DFT results

1. Ti4AsN2 in Cmcm, #63: r2SCAN bulk resistivity times mean free path along the axis where the product is largest 37.4 ×10⁻¹⁶ Ω m²
2. lanthanum zinc pentaborate in P21/c, #14: r2SCAN volume per atom 9.4 Å³ per atom [expt.: volume 9.43 Å³/atom (295 K, diffraction)]
3. AgBiCdF6 in P-6: r2SCAN conduction-band effective mass 1.10 m_0
4. indium aluminum fluoride In3Al2F9 in R-3c, #167: r2SCAN electron effective mass in the ab plane 0.89 m_0, electron effective mass along c 0.90 m_0
5. Ca2Ir5Si4 in Fmmm: r2SCAN small-sphere absorption in water over the 400–700 nm range 19 μm²/μm³, small-sphere absorption in water over the 700–1350 nm range 5.0 μm²/μm³
6. CoPt3Ge4 in Pm: r2SCAN computed electronic band gap 0.00 eV
7. intermetallic Fe3Co in Pmma, #51: r2SCAN minimum Co–Co interatomic distance 2.43 Å, NN Fe–Co separation 2.45 Å, minimum Fe–Fe interatomic distance 2.46 Å
8. SmYGeI2 in P3m1, #156: r2SCAN+rVV10 ab-plane hole mass 0.68 m_0, c-axis hole effective mass 8.8 m_0
9. intermetallic Mg8Pt2Ga in C2/m, #12: r2SCAN R(450 nm) 67 %, R(550 nm) 74 %, R(633 nm) 75 %, R(650 nm) 74 %
10. ScPuF6 in Fm-3m: r2SCAN electron DOS effective mass 21 m_0, effective conduction band density of states (300 K) 2.4e+21 cm^-3, spacing of the two lowest conduction bands in the spin channel of the CBM 0.00 eV, spin splitting between the conduction band edges 1.53 eV, hole DOS effective mass 36 m_0, effective density of states in the valence band at room temperature 5.4e+21 cm^-3
11. intermetallic Sc4Pd2CuZn in R-3m, #166: r2SCAN bulk modulus 105 GPa
12. YNi3Cu2 in P6/mmm: r2SCAN bulk resistivity times mean free path along the axis where the product is largest 13.0 ×10⁻¹⁶ Ω m²
13. rutile iridium(IV) oxide: r2SCAN bulk resistivity times mean free path along the axis where the product is largest 15.5 ×10⁻¹⁶ Ω m²
14. Ti4C2BiS in P-6m2: r2SCAN (remark: metallic, and in good metals electrons carry most of the heat) Pugh's ductility index (B/G) 1.76, vl 6.19 km/s, transverse sound velocity 3.52 km/s, average acoustic velocity 3.91 km/s, TD 481 K, minimal lattice thermal conductivity (k_min) 1.3 W/mK
15. intermetallic SrAuSn3 in Cmmm, #65: r2SCAN plasma energy ħω_p 4.17 eV, vF,rms 7.91 ×10⁵ m/s, figure of merit ρ0λ 23.7 ×10⁻¹⁶ Ω m², minimum unscreened plasma frequency 2.44 eV, maximum plasma frequency 4.91 eV, resistivity–mean free path product along the best axis 18.0 ×10⁻¹⁶ Ω m²
16. Sr3CaPd2 in C2/m: r2SCAN+rVV10 4d-projected electron count per Pd site in the occupied bands 9.7, EF-referenced center of mass of the occupied Pd 4d partial DOS -2.80 eV
17. Sr2Rh4Sn3Sb in P-4m2: r2SCAN shear modulus of elasticity 31.1 GPa, elastic modulus (E) 84.5 GPa, Poisson's ratio σ 0.36, volumetric mass density 7.97 g/cm3, bulk modulus B 100 GPa, universal elastic anisotropy index 0.16
18. C10H14BrN3O2 in Cc, #9: r2SCAN+rVV10 E_form -0.28 eV atom⁻¹
19. copper indium telluride CuIn5Te8 in C2, #5: r2SCAN+rVV10 electron DOS effective mass 0.15 m_0, effective conduction band density of states (300 K) 1.5e+18 cm^-3, CB1–CB2 separation 0.52 eV, effective mass of a hole (m*h) 0.55 m_0, hole DOS effective mass 0.94 m_0, effective density of states in the valence band at room temperature 2.3e+19 cm^-3
20. intermetallic Tb5Au2Bi in I4/mcm, #140: r2SCAN NN Tb–Au separation 3.01 Å, NN Tb–Bi separation 3.28 Å
21. intermetallic La2Co2Zn15 in R-3m, #166: r2SCAN 3d-projected electron count per Zn site in the occupied bands 10, EF-referenced center of mass of the occupied Zn 3d partial DOS -7.55 eV
22. sodium strontium fluoride Na3Sr2F7 in I4/mmm, #139: r2SCAN E_form -3.25 eV atom⁻¹
23. La6As3Se2S in C2/m, #12: r2SCAN+rVV10 EF-referenced center of mass of the occupied As 4p partial DOS -2.58 eV, 4p-projected electron count per Se site in the occupied bands 4.5, EF-referenced center of mass of the occupied Se 4p partial DOS -4.27 eV, 3p-projected electron count per S site in the occupied bands 4.6, EF-referenced center of mass of the occupied S 3p partial DOS -4.45 eV
24. zirconium palladium antimonide Zr3Pd4Sb4 in Pm, #6: HSE06 computed fundamental gap including spin–orbit effects 0.00 eV